Computed values

Task: estimate the GGA-PBE result for ordered ZnSe$_{0.75}$S$_{0.25}$ [P$\bar{4}$3m, No. 215].
Answer: highest zone-centre vibration of the computed cell 268.8 cm⁻¹ and energy of mixing from ZnS and ZnSe in the F-43m structure 7.340 meV/atom

Task: estimate the PBE+D3 result for ordered Cs$_{0.5}$K$_{0.5}$F [P4/mmm, No. 123].
Answer: formation energy -2.9 eV/atom

Q: What does MACE-MPA-0 (machine-learned potential) give for GaIn$_6$ScO$_{12}$ [R3, No. 146]?
A: The formation energy is -2.0 eV/atom.

Q: What does GGA-PBEsol give for the (110) surface of SiCO4 [C2221] (4.4 Å film)?
A: The surface energy is 0.5 J/m2.

Task: estimate the GGA-PBEsol result for Al$_2$NiTi$_3$ZrHf$_2$ [Pm, No. 6].
Answer: mean distance from Hf to its 2 nearest neighbours 2.698 Å and mean distance from Zr to its 2 nearest neighbours 2.562 Å

Task: estimate the GGA-PBEsol result for Ga substituting for Sn in rock-salt SnSe [Fm-3m] (1 in 16).
Answer: substitution energy 0.3 eV

Q: What does GGA-PBE give for Al$_5$GaPSb$_2$As$_3$ [Pm, No. 6]?
A: The volume is 25 Å³/atom.

Q: What does GGA-PBE give for Sc$_2$PCl$_3$ [P4/mmm, No. 123]?
A: The formation energy is -1.6 eV/atom.

Task: estimate the revPBE result for MoNb$_5$N$_6$ [P$\bar{6}$m2, No. 187].
Answer: density of states within about 0.4 eV of the Fermi level 0.281 states/eV per atom

Q: What does GGA-PBE give for B$_4$P$_3$N [P$\bar{4}$3m, No. 215]?
A: The hole mass (harmonic mean over directions) is 0.280 m_e, the shear modulus (Hill average) is 182.2 GPa, the Young's modulus (Hill average) is 411.9 GPa, the highest zone-centre vibration of the computed cell is 862.3 cm⁻¹ and the energy of mixing from BN and BP in the F-43m structure is 344.1 meV/atom.

Q: What does GGA-PBE give for In substituting for Si (site 1 of 2) in PtPdSi2 [P21/m] (under -3% of biaxial strain in the (010) plane (on the ordered crystal's own axes), 1 in 16)?
A: The density of states within about 0.4 eV of the Fermi level is 0.220 states/eV per atom.

Q: What does GGA-PBEsol give for ordered CdSe$_{0.75}$S$_{0.25}$ [P$\bar{4}$3m, No. 215]?
A: The volume is 27 Å³/atom.

Task: estimate the PBEsol+D3(BJ) result for a (0001) film of SiO2 (about 7 Å thick).
Answer: electron affinity 5.0 eV

Q: What does r²SCAN give for the (001) surface plane of titanium monoselenide [Pnma, No. 62] (t$_{film}$ = 12.5 Å)?
A: The surface energy is 1.1 J/m2.

Task: estimate the GGA-PBE result for the point defect Ta$_{Zr}$ in AlB2-type zirconium diboride (1/8 substitution).
Answer: density of states within about 0.4 eV of the Fermi level 0.143 states/eV per atom

Q: What does r²SCAN give for Sb substituting for Si (site 2 of 2) in Sn2Si3Ge5 [I-4m2] (1 in 9)?
A: The calculated widest gap near the Fermi level is 0.318 eV and the calculated gap between filled and empty levels is 0.000 eV.

Task: estimate the GGA-PBE result for a slab cut parallel to the (110) plane of zinc sulphide (approximately 10 Å thick, with Se on the outermost S sites).
Answer: electron affinity 3.5 eV

Q: What does GGA-PBE give for Ca$_6$As$_3$BrCl$_2$ [P31m, No. 157] (remark: doubtful)?
A: The hole mass (harmonic mean over directions) is 1.031 m_e.

Task: estimate the GGA-PBEsol result for the (11$\bar{2}$0) surface plane of SnGa$_4$Ba [P3m1, No. 156] (t$_{film}$ = 4.8 Å).
Answer: mean distance to the nearest neighbour 2.773 Å, distance between the film's outermost nuclei 3.088 Å and shortest distance between two atoms 2.594 Å

Q: What does GGA-PBE give for a slab cut parallel to the (010) plane of VNb (~14 Å slab cut parallel to {110} of the cubic parent structure, with Ti occupying the outermost V sites)?
A: The work function is 4.6 eV.

Task: estimate the GGA-PBE result for the point defect B$_{C}$ in hafnium carbide [I4/mmm, No. 139] (biaxial ε$_∥$ = -0.8% on (001), doping level 1/16).
Answer: density of states within about 0.4 eV of the Fermi level 0.165 states/eV per atom

Task: estimate the HSE06@PBE result for a two-dimensional structure of CdI2-type platinum dioxide (4 ML).
Answer: calculated band gap 2.9 eV
In experiments on PtO2 (P-3m1), the band gap is 1.8 eV (nanostructure, quoted from Jin et al.).

Q: What does PET-MAD-S 1.6 (machine-learned potential) give for the (001) surface plane of B1 aluminum arsenide (t$_{film}$ = 15.8 Å)?
A: The surface energy is 0.5 J/m2.

Task: estimate the r²SCAN result for the (001) surface of PdNiSi2 [P21/m] (11.8 Å film).
Answer: work function 4.6 eV

Task: estimate the HSE06@PBE result for a slab cut parallel to the (110) plane of cadmium sulphide (approximately 10 Å thick, with O on the outermost S sites).
Answer: ionization potential 6.1 eV

Task: estimate the GGA-PBE result for ordered Al$_{0.25}$In$_{0.75}$P$_{0.5}$As$_{0.5}$ [Pm, No. 6].
Answer: formation energy -0.3 eV/atom

Task: estimate the GGA-PBEsol result for carbon dioxide [P3$_1$21, No. 152].
Answer: calculated smallest direct gap 6.319 eV

Q: What does GGA-PBEsol give for the point defect As$_{Sn}$ in SnGe$_5$ [C2/m, No. 12] (16.7% As-doped)?
A: The lattice constant a is 13.64 Å, the lattice constant b is 4.109 Å, the lattice constant c is 11.65 Å, the mean distance from the doped site to its 4 nearest neighbours is 2.520 Å and the change in volume per atom is -0.579 %.

Task: estimate the GGA-PBEsol result for the (11$\bar{2}$0) surface plane of ordered Mg$_{0.4}$Zn$_{0.6}$S [R3m, No. 160] (t$_{film}$ = 7.7 Å).
Answer: electron affinity 3.4 eV

Q: What does GGA-PBE give for a (11-20) film of MgZnO2 (about 8 Å thick ({110} on the underlying cubic axes), with Ni for the outermost Mg)?
A: The ionization potential is 5.2 eV.

Task: estimate the optB86b-vdW result for the neutral point defect In$_{Te}$ in ordered In$_{0.5}$Ga$_{0.5}$Se$_{0.75}$Te$_{0.25}$ [P3m1, No. 156] (32-atom host supercell).
Answer: calculated gap between filled and empty levels 0.000 eV

Task: estimate the RPBE result for the neutral point defect V$_{P}$ (site 2 of 3) in Be$_4$AgLi$_3$P$_4$ [I4mm, No. 107] (relative to the pure elements, supercell of 24 atoms) (remark: doubtful: it includes the strain energy of another functional's geometry).
Answer: formation energy 3.2 eV